Computed values

* coherent rutile TiO₂/SiO₂ multilayer with periodic (001) stacking, sublayers of 2 and 1 cation planes, stress-free P21/c structure, axes as in undistorted rutile, ordered a ≤ b: r²SCAN+rVV10 (remark: not checked against measurements) a-axis lattice constant 4.444 angstrom, lattice constant b 4.444 angstrom, cell parameter along the c axis 2.868 angstrom, V per formula unit 28.32 Å^3, maximum lattice angle deviation from 90° 0.1 deg
* Zn/Zr co-doped zinc-blende GaN (16.7% Zn and 16.7% Zr, as fractions of cation sites), zero pressure, one Ga₃₂Zn₈Zr₈N₄₈ SQS: DFT (r2SCAN) (remark: not checked against measurements) a-axis lattice constant 4.597 angstrom
* LiPd₂Sn in Fm3̄m, No. 225: DFT (r2SCAN) (remark: the lattice has imaginary phonons at 295 K in one or more functionals) cell parameter a 6.294 angstrom [measured: a = 6.264 Å (Heusler L21, 300 K, powder XRD)]
* Ga-doped layered hexagonal Al₀.₆₇Sc₀.₃₃N (16.7% of cation sites, layers held flat), wz (0001) in-plane lattice, ε∥ = +2%, 1 SQS, Al₂₄Sc₁₆Ga₈N₄₈: DFT-PBEsol (remark: not checked against measurements) a-axis lattice constant 3.339 angstrom, unit-cell edge c 4.457 angstrom
* rock salt GaN with Zn on 4.17% of the cation sites and Si on 4.17% of the cation sites, stress-free, one quasi-random Ga44Zn2Si2N48 cell: r²SCAN+rVV10 (remark: not checked against measurements) a-axis lattice constant 4.203 angstrom
* CsCl-type OsSi: RPBE cell parameter a 2.970 angstrom [measured: a = 2.963 Å (CsCl type)]
* TiS in P6̄m2, No. 187: DFT (r2SCAN) cell parameter a 3.266 angstrom, unit-cell edge length c 3.212 angstrom [measured: a = 3.287, c = 3.21 Å (powder)]
* Sc-substituted wurtzite GaN (25% cation-site substitution), (0001) film, -3% biaxial strain, one Ga₃₆Sc₁₂N₄₈ SQS: r²SCAN+rVV10 (remark: not checked against measurements) a-axis lattice constant 3.169 angstrom, unit-cell edge c 5.326 angstrom
* rock salt AlN with Zn on 8.33% of the cation sites and Zr on 8.33% of the cation sites, stress-free, one quasi-random Al40Zn4Zr4N48 cell: DFT (r2SCAN) (remark: not checked against measurements) a-axis lattice constant 4.132 angstrom
* Sc-substituted wurtzite GaN (8.33% cation-site substitution), (0001) film, +2% biaxial strain, one Ga₄₄Sc₄N₄₈ SQS: DFT (LDA) (remark: not checked against measurements) a-axis lattice constant 3.244 angstrom, unit-cell edge c 5.087 angstrom
* nonpolar layered hexagonal Al₀.₆₇Sc₀.₃₃N in which the layers are held flat, beryllium substitutes for 6.25% of the cations and 2.08% of the nitrogen sites are left empty to compensate, zero pressure, one Al₂₉Sc₁₆Be₃N₄₇ SQS: DFT-PBEsol (remark: not checked against measurements) a-axis lattice constant 3.419 angstrom, unit-cell edge c 4.273 angstrom
* layered hexagonal phase of AlN with silicon on 6.25% of the cation sites and a compensating cation-vacancy concentration of 2.08% of those sites, constrained to stay flat, zero pressure, one Al₄₄Si₃N₄₈ SQS: DFT (LDA) (remark: not checked against measurements) a-axis lattice constant 3.263 angstrom, unit-cell edge c 4.104 angstrom
* polar o-HfO₂ with 6.25% of the cations replaced by Sc and 1.56% of the O sites left vacant as compensation, (001) film, +1% biaxial strain, one Hf₃₀Sc₂O₆₃ SQS: r²SCAN+rVV10 (remark: not checked against measurements) a-axis lattice constant 5.276 angstrom, b 5.069 angstrom, unit-cell edge c 5.025 angstrom
* polar orthorhombic (Pca21) HfO₂ with Sc on 6.25% of the cation sites and W on 3.12% of the cation sites, zero pressure, one Hf₂₉Sc₂WO₆₄ SQS: hybrid DFT (HSE06) (remark: not checked against measurements) a-axis lattice constant 5.245 angstrom, b 5.024 angstrom, unit-cell edge c 5.057 angstrom
* wurtzite Al₀.₇₅Sc₀.₂₅N alloyed with Mg and Zr at 8.33% and 8.33% of the cation sites, respectively, zero pressure, one Al₂₈Sc₁₂Zr₄Mg₄N₄₈ SQS: DFT-PBEsol (remark: not checked against measurements) a-axis lattice constant 3.311 angstrom, unit-cell edge c 4.961 angstrom
* W in Im3̄m, No. 229: DFT (r2SCAN) cell parameter a 3.167 angstrom [measured: a = 3.17 Å (bcc)]